Calculated properties

r²SCAN+rVV10 run on Cs2SO4 in Pnma finished: volume = 20 Å3/atom; vs experimental value: volume = 20.13 Å³/atom (diffraction)
r²SCAN0 run on orthorhombic perovskite TbFeO3 finished: volume = 11 Å3/atom; vs experimental value: volume = 11.39 Å³/atom (diffraction)
r²SCANh run on scheelite SrWO4 in I41/a finished: theoretical min. direct gap = 5.90 eV
HSEsol run on Heusler Co2FeGe in Fm-3m finished: volume = 11 Å3/atom
r²SCANh run on spinel-type K2Cd(CN)4 finished: theoretical min. direct gap = 7.49 eV
LDA run on Hf3Ge2 in P4/mbm finished: a = 7.020 Å, cell length c = 3.613 Å; vs experimental value: a = 7.06, c = 3.72 Å (U3Si2 type)
G0W0@r²SCAN run on ε-TeI4, on the r2SCAN+rVV10 structure finished: theoretical min. direct gap = 2.67 eV
QSGW run on CdI2-type GeI2, on the r2SCAN+rVV10 structure finished: theoretical E_g = 3.1 eV; vs experimental value: band gap = 2.59 eV (optical measurement)
PBE+D3 run on delafossite LaCuO2 finished: formation energy from the elements = -2.3 eV/atom
optB86b-vdW run on Zr5Ge3 in P63/mcm finished: formation energy from the elements = -0.8 eV/atom
HSE06 run on Na2CdGe2Se6 in Cc finished: theoretical E_g = 2.5 eV
SCAN run on chalcopyrite CuInS2 in I-42d finished: formation energy from the elements = -0.6 eV/atom; vs experimental value: formation enthalpy = -222 kJ/mol (give or take 0.034, from 902 to 1,110 K, by Knudsen-cell mass spectrometry)
RPBE run on wurtzite GaN in P63mc (remark: without LO-TO splitting) finished: highest Γ-point phonon frequency = 642 cm^-1; vs experimental value: highest zone-centre phonon = 692 cm⁻¹ (300 K, inelastic x-ray scattering)
OFR2 run on schreibersite (Fe3P) finished: formation energy from the elements = -0.3 eV/atom; vs experimental value: formation enthalpy = -39 kcal/mol (298 K)
r²SCAN-L run on NaAsS2 in P21/c finished: volume = 23 Å3/atom; vs experimental value: volume = 23.13 Å³/atom (diffraction)
HSE06 run on HgSb4S8 in C2/c finished: theoretical min. direct gap = 2.49 eV